DFT results

CaRh3B2 (20-21) (P6/mmm) was studied in r²SCAN, where its work function equals 3.6 eV.

As measured, the (111) surface of TiPt3 (Pm-3m) has a work function of 5.02 eV (single crystal, (111) face, ultraviolet photoelectron spectroscopy). Within r²SCAN, L12 TiPt3 (111) is found to have a work function of 5.2 eV.

The (11-23) surface of Ti3N2 (R-3c) was studied in r²SCAN, where its work function equals 3.9 eV.

HoRh2Sn (213) (I4/mmm) was studied in r²SCAN, where its work function equals 3.4 eV.

Within r²SCAN+rVV10, Sc4N (021) (C2/c) is found to have a work function of 3.4 eV.

Ho2NiAl8 (113) (P4/mmm) (ISPIN = 1) was studied in r²SCAN, where its work function equals 4.2 eV.

Within r²SCAN, LuSnO (102) (P4/nmm) is found to have a work function of 3.8 eV.

Zr5NiSn3 (0001) (P63/mcm) (ISPIN = 1) was studied in GGA-PBEsol, where its work function equals 3.6 eV.